When MnOsAl [P4/nmm] (+1% uniaxial strain along [100]) is calculated with DFT-r2SCAN, the atomic volume is 13 Å3/atom. We ran rev-vdW-DF2 on Al2LaMg [P4/mmm] and found that its computed energy band gap is 0.0 eV. We ran DFT-HSE06 on 6H-silicon carbide and found that its computed energy band gap is 2.9 eV. Measurements on it find a band gap of 3.0 eV (6H, 298 K). When Al5PtCo4 [P4/mmm] (shear strain of +1.12% between the [110] and [001] directions) is calculated with DFT-HSE06, the lowest q = 0 optical phonon frequency ν_opt (minus sign if imaginary) is 57.06 1/cm. We ran SCAN+rVV10 on InNaBa2 [Fm-3m] and found that its formation energy is -0.3 eV atom⁻¹. We ran r2SCAN+rVV10 on InZr2C [R-3m] and found that its atomic volume is 18 Å3/atom. We ran TASK on SiBiTe3 [P-31m] and found that its computed energy band gap is 1.6 eV. Measurements on SiBiTe3 (R-3) find a band gap of 0.25 eV (infrared absorption edge). When rubidium iodate (RbIO3) [Pmn2_1] is calculated with DFT-HSE06, the computed E_g^dir is 4.112 eV. Measurements on RbIO3 (R3m) find an optical gap of 4.0 eV (at an unstated temperature).